DFT results

evGW@r2SCAN gives BaMoO4 [Cmcm] a computed smallest valence-to-conduction band gap at the same k-point of 7.443 eV. As measured, BaMoO4 (I41/a) has an optical gap of 4.43 eV (at an unstated temperature, by optical absorption, on a single crystal). Stillinger-Weber (force field) predicts that Cd3Se2S [Cmc21] has a mean atomic volume of 26.7 Å3/atom.